Calculated properties

Q: What does r²SCAN give for V2Ti2C3 in #166?
A: The crystal density is 5.29 g cm⁻³, the cohesive energy is 6.74 eV atom⁻¹ and the density of states at the Fermi level is 0.271 per eV per atom.

Task: estimate the r²SCAN result for MoLa6O12 in #148.
Answer: ΔHf -3.44 eV atom⁻¹

Task: estimate the r2SCAN+rVV10 result for BaLiSb in #194.
Answer: G 26 GPa and tensile modulus 62 GPa

Q: What does r²SCAN give for Cd2HgO3 in #12?
A: The calculated Eg is 0.53 eV.

Q: What does r2SCAN+rVV10 give for BiAl4As3 in #215?
A: The mean atomic volume is 24.8 Å³/atom.

Task: estimate the r²SCAN result for osmium trioxide in #227.
Answer: ΔHf -0.96 eV atom⁻¹

Task: estimate the r2SCANh result for β-platinum dioxide.
Answer: mean atomic volume 10.6 Å³/atom

Task: estimate the r2SCAN+rVV10 result for ZnAg2SiO4 in #7.
Answer: dh 1.6 pC/N, largest shear component of the piezoelectric tensor dij 29.2 pC/N and largest squared coupling factor of the thickness-shear mode 14.9 %

Task: estimate the r²SCAN result for Ir2Sr4O9 in #164.
Answer: crystal density 6.74 g cm⁻³, energy above the lowest-energy combination of other phases 76 meV/atom, cohesive energy 5.21 eV atom⁻¹ and density of states at the Fermi level 0.16 per eV per atom

Task: estimate the strained cells' levels (r2SCAN, without spin-orbit coupling) result for W2SbAs3O12 in #6.
Answer: electron DP constant 4.3 eV

Task: estimate the r²SCAN result for NiAs-type platinum monobismuthide.
Answer: net magnetic moment μ 0.00 Bohr magnetons per atom

Task: estimate the r2SCAN+rVV10 result for In2MgGeN4 in #121.
Answer: BTE-calculated LTC along the a axis at room temperature using r2SCAN 65.85 W m-1 K-1, lattice contribution to the thermal conductivity along b at room temperature (Boltzmann transport, r2SCAN meta-GGA) 65.85 W m-1 K-1, c-axis lattice thermal conductivity at room temperature from the Boltzmann transport equation with r2SCAN 60.10 W m-1 K-1, phonon mean free path at which the normalized cumulative κL reaches 0.5 (BTE with r2SCAN, T = 300 K) 277.3 nm, isotope-pure κph at room temperature, averaged over directions (BTE, r2SCAN) 66.55 W m-1 K-1 and r2SCAN+rVV10 four-phonon scattering fraction for heat-carrying modes at room temperature 4.08 %

Task: estimate the r2SCAN+U result for Mn2VO5 in Pnma (temperature: 300) (remark: without scattering by spins).
Answer: largest principal value of the r2SCAN+U BTE lattice thermal conductivity tensor at room temperature 3.09 W m-1 K-1, average lattice thermal conductivity of the isotopically pure crystal at room temperature (BTE, r2SCAN+U) 2.48 W m-1 K-1, r2SCAN+U phonon thermal conductivity in the a direction at room temperature from Boltzmann transport theory 2.30 W m-1 K-1, κ_lat,b (300 K, BTE, r²SCAN+U) 3.09 W m-1 K-1 and κL along c at room temperature (r2SCAN+U, phonon BTE) 2.04 W m-1 K-1

Q: What does HSE give for CdGeAsP in #24?
A: The a-axis lattice thermal conductivity at room temperature (BTE, HSE06) is 9.47 W m-1 K-1, the HSE06-BTE κl ∥ b at room temperature is 9.75 W m-1 K-1, the phonon thermal conductivity along c at room temperature from Boltzmann transport calculations with the HSE06 hybrid functional is 8.88 W m-1 K-1, the phonon mean free path at which the normalized cumulative κL reaches 0.5 (BTE with HSE06, T = 300 K) is 291.9 nm, the average lattice thermal conductivity without isotope scattering at room temperature from the Boltzmann transport equation using HSE06 is 9.55 W m-1 K-1 and the four-phonon scattering fraction for heat-carrying phonons at room temperature (BTE, HSE06) is 10.0 %.

Task: estimate the a learned potential, Reuss's bound at 300 K, on a structure that the potential relaxed and DFT didn't result for Zr4NaSe8 in #166.
Answer: bulk modulus in the Reuss approximation at room temperature computed with a machine-learned force field 17.8 GPa

Task: estimate the r²SCAN result for FeTbGe in #129.
Answer: G 57 GPa and tensile modulus 143 GPa

Q: What does HSE give for LaCuOS in P4/nmm?
A: The mean atomic volume is 17.0 Å³/atom.
As measured, it has a volume of 17.00 Å³/atom (diffraction).

Task: estimate the r2SCAN+U result for Na4Fe(P3O9)2·4H2O in #2.
Answer: G 19 GPa and tensile modulus 50 GPa

Q: What does r2SCAN+U give for CoCu2SiO5 in #4?
A: The mean atomic volume is 11.0 Å³/atom.

Q: What does r²SCAN give for InZn3Sr2 in #8?
A: The B0 is 38 GPa.

Task: estimate the r²SCAN result for pyrochlore lutetium pyrogermanate in #227.
Answer: largest principal value of the r2SCAN BTE lattice thermal conductivity tensor at room temperature 4.51 W m-1 K-1

Task: estimate the linear response in r2SCAN result for rock-salt vanadium carbide.
Answer: electron-phonon interaction constant λ 0.98

Q: What does r²SCAN give for GaDy3O6 in #36?
A: The largest principal value of the r2SCAN BTE lattice thermal conductivity tensor at room temperature is 7.28 W m-1 K-1.

Task: estimate the r²SCAN result for CuNiLaGe2 in #129.
Answer: r2SCAN product λ⟨ω²⟩ of EPC constant and mean square phonon frequency 101 meV² and logarithmic moment ω_log of the Eliashberg spectral function at the r2SCAN level 15.3 meV

Task: estimate the r²SCAN result for Pb2TiO9As2 in #15.
Answer: crystal density 6.72 g cm⁻³, energy above the lowest-energy combination of other phases 8 meV/atom and cohesive energy 4.81 eV atom⁻¹

Q: What does r²SCAN give for CaLaC in R3m?
A: The ΔHf is -0.10 eV atom⁻¹.

Q: What does r2SCAN+rVV10, with independent particles give for BiGa2Sb in #122?
A: The film k at 193 nm is 2.23 and the real part of the film's complex refractive index at 193 nm is 0.79.

Task: estimate the HSE06+D3 result for Ca2Ga2SeS4 in P-3m1.
Answer: mean atomic volume 22.4 Å³/atom

Task: estimate the r²SCAN result for SnPd2Se3 in #164.
Answer: mean atomic volume 21.2 Å³/atom

Q: What does r²SCAN give for CdSmCsSe3 in #63?
A: The BTE-calculated LTC along the a axis at room temperature using r2SCAN is 1.56 W m-1 K-1, the lattice contribution to the thermal conductivity along b at room temperature (Boltzmann transport, r2SCAN meta-GGA) is 0.39 W m-1 K-1, the c-axis lattice thermal conductivity at room temperature from the Boltzmann transport equation with r2SCAN is 0.94 W m-1 K-1, the phonon mean free path at which the normalized cumulative κL reaches 0.5 (BTE with r2SCAN, T = 300 K) is 8.4 nm, the isotope-pure κph at room temperature, averaged over directions (BTE, r2SCAN) is 0.98 W m-1 K-1 and the Γ_4ph/Γ_total of heat-carrying phonons at room temperature (r2SCAN, BTE) is 20.0 %.

Task: estimate the r2SCAN+rVV10 result for VCdO3Cl in #62.
Answer: crystal density 4.25 g cm⁻³, energy above the lowest-energy combination of other phases 15 meV/atom and cohesive energy 4.79 eV atom⁻¹

Task: estimate the r2SCAN+rVV10 result for an In2CaSb2(10-12) slab in #194.
Answer: specific surface energy 0.72 J/m²